DFT-PBEsol run on BeMg4Se3Te2 in Imm2, #44 finished: shear modulus (Hill average) = 15.82 GPa, Young's modulus (Hill average) = 42.66 GPa, Poisson's ratio (Hill average) = 0.348, longitudinal speed of sound in a polycrystal = 4.268 km/s, transverse speed of sound in a polycrystal = 2.061 km/s
DFT (LDA) run on cinnabar-type mercury(II) oxide, +0.8% uniaxial strain parallel to [0001] finished: energy relative to the unstrained cell = 0.141 meV/atom, uniaxial stress, positive in tension = 0.364 GPa
DFT-HSE06 run on ordered In0.5Al0.5P0.75As0.25 in R3m, #160, +3% equibiaxial strain in (0001), other strain components zero finished: mean distance to the nearest neighbour = 2.477 Å, shortest distance from In to its first shell of neighbours = 2.566 Å, longest distance from In to its first shell of neighbours = 2.654 Å
DFT-r2SCAN run on IrAg7 in Fm-3m, #225, (001) biaxial strain, ε = +3% finished: density = 11.60 g/cm³, mean distance to the nearest neighbour = 2.851 Å, shortest distance from Ir to its first shell of neighbours = 2.851 Å, longest distance from Ir to its first shell of neighbours = 2.957 Å, strain normal to the (001) plane = -4.511 %
DFT-PBEsol run on VFe2ZnN in P4/mmm, #123 (remark: not the ground state) finished: volume = 10.5 Å³ per atom
HSEsol run on AgPdCuSn in I-4m2, #119 finished: density of states within about 0.2 eV of the Fermi level = 0.289 states/eV per atom, mean Fermi velocity = 11.44 10⁵ m/s
rVV10 run on Sn2SiS2Se4 in P3m1, #156 finished: lowest optical phonon at the zone centre (negative if imaginary) = 20.19 cm⁻¹
DFT (LDA) run on 3R-molybdenum disulphide, -1.5% uniaxial strain parallel to [11-20] finished: energy relative to the unstrained cell = 2.895 meV/atom, uniaxial stress, positive in tension = -3.582 GPa
DFT-r2SCAN run on RbMgAuTe2 in Cmme, #67 (remark: without LO-TO splitting) finished: highest zone-center phonon frequency = 286 cm⁻¹
DFT-PBEsol run on LaGeNO2 in Imma, #74 (remark: doubtful) finished: mean electronic relative permittivity = 7.117, long-wavelength refractive index (mean over directions) = 2.668
DFT-r2SCAN run on Zr3TaN4 in Pmm2 finished: resistivity at 300 K = 23.4 μΩ cm
DFT-r2SCAN run on hcp zinc in P63/mmc, #194 finished: volume = 14.1 Å³ per atom [measured: volume = 15.21 Å³/atom (diffraction)]
mBEEF run on WPt in Pmma, #51 finished: formation energy = -0.31 eV per atom
DFT-PBEsol run on BaPdP in P63/mmc, #194, fixed BaCuP cell (remark: doubtful) finished: resistivity from phonons at 300 K (along c) = 267.3 μΩ cm
DFT-PBEsol run on Cs2MnI5Br in I4mm, #107 finished: net magnetic moment = 0.34 μB per atom
DFT-PBEsol run on Sc2InN3 in Cmcm, #63 (remark: without LO-TO splitting) finished: highest zone-center phonon frequency = 573 cm⁻¹
rVV10 run on WZr2S3Se3 in P3m1, #156 finished: volume = 22.9 Å³ per atom
DFT-r2SCAN run on ordered ZnSnSb1.5P0.5 in C2, #5 finished: density = 5.463 g/cm³, mean distance to the nearest neighbour = 2.527 Å, lattice constant a = 13.73 Å, lattice constant b = 6.155 Å, lattice constant c = 6.137 Å, β of the conventional cell = 116.4 °
GW (G0W0 from r2SCAN) run on Rb3Al2GaBi3H3 in R3, #146, +3% uniaxial strain parallel to [1-100] finished: calculated smallest direct gap = 0.808 eV
PET-OMat-S (machine-learned potential) run on MoRh3Ga2 in P4/mmm finished: lowest optical phonon at the zone centre (negative if imaginary) = 84.95 cm⁻¹
SevenNet-0 (machine-learned potential) run on ordered CsLiSe0.5Te0.5 in P4mm, #99 finished: lowest optical phonon at the zone centre (negative if imaginary) = 46.35 cm⁻¹
PET-OMat-S (machine-learned potential) run on ordered Mg0.25Cd0.25Zn0.5Te in P-4m2, #115 finished: shear modulus (Hill average) = 16.69 GPa, Young's modulus (Hill average) = 43.70 GPa, elastic constant C11 = 63.98 GPa, elastic constant C12 = 18.41 GPa, elastic constant C13 = 31.29 GPa, elastic constant C33 = 53.68 GPa
r2SCAN+rVV10 run on ordered W0.5Mo0.5SeS in P1, #1 finished: volume = 19.4 Å³ per atom
HSE06+D3(BJ) run on BiSbS2Te in Cm, #8 finished: formation energy = -0.34 eV per atom